Simulation summary

Compound & Space group & Case & Method & Calculated minimum direct band gap [eV] & expt. \\
\hline
Ga4TeSeS2 & P3m1 & under biaxial strain of -1.6% in the (0001) plane & DFT (LDA) & 0.164 & - \\
ScLaO3 & P2/m & - & DFT-PBEsol & 3.061 & ScLaO3 (Pnma): band gap = 6.0 eV (onset of optical conductivity) \\
cubic SnRb2Br6 & - & under biaxial strain of -1.5% in the (110) plane & DFT (LDA) & 0.357 & - \\
HfSiO4 & Cmmm & -3% (001) biaxial strain, out-of-plane dimension fixed & PBE0@PBE & 4.663 & - \\